Computed values

[DFT (PBEsol)] monoclinic ordered Ga0.375Al0.625N (Cm): calculated largest gap near EF = 3.485 eV, calculated energy gap between occupied and unoccupied states = 3.485 eV
[DFT (PBEsol)] Mg3Cu5 (C222): average DOS within approximately ±0.4 eV of the Fermi level = 0.295 states/eV per atom
[DFT (PBE)] cubic hafnium platinum silicide HfPtSi (110) (F-43m), 10.8 Å thick film: average nearest-neighbor distance = 2.563 Å, geometric slab thickness excluding atomic radii = 8.741 Å, minimum interatomic distance = 2.459 Å
[DFT (PBEsol)] orthorhombic titanium niobium sulfide TiNbS4 (Cmmm), N at the S position (next to 2 Nb and 1 Ti), 1 of 16 replaced: average DOS within approximately ±0.4 eV of the Fermi level = 0.390 states/eV per atom
[PBEsol+D3(BJ)] α-copper indium selenide (110), 8.3 Å thick film: E_vac − E_VBM = 5.07 eV; vs measured: CuInSe2 (I-42d): ionisation energy = 5.65 eV (single crystal, (011) face, photoelectron spectroscopy)
[DFT (PBEsol)] rhombohedral strontium tin selenide SrSnSe2 (11-20) (R-3m), 4.4 Å thick film: E_vac − E_VBM = 4.49 eV
[r2SCAN meta-GGA] rhombohedral In5N2P3 (R3m): heat of formation = -0.08 eV/atom
[DFT (PBE)] tetragonal platinum palladium silicide PtPdSi (100) (I-4m2), 6.1 Å thick film: work function φ = 4.88 eV
[DFT (PBEsol)] triclinic Li2MgC2O6 (P-1): cell length a = 4.696 Å, cell length b = 4.697 Å, c-axis lattice parameter = 5.899 Å, calculated density = 2.626 g/cm3, average nearest-neighbor distance = 1.488 Å, average distance between Li and its 3 nearest neighbours = 1.968 Å
[DFT (PBE)] tetragonal ordered In0.25Ga0.25Al0.5N (100) (I-4), 9.2 Å thick film: average nearest-neighbor distance = 1.885 Å, geometric slab thickness excluding atomic radii = 8.383 Å, minimum interatomic distance = 1.494 Å
[SevenNet-l3i5 (machine-learned potential)] monoclinic Ga2Ge2O7 (C2/c): heat of formation = -1.72 eV/atom
[DFT (PBE)] B33 ZrNi (001) (Cmcm), 10.2 Å thick film: average DOS within approximately ±0.2 eV of the Fermi level = 0.883 states/eV per atom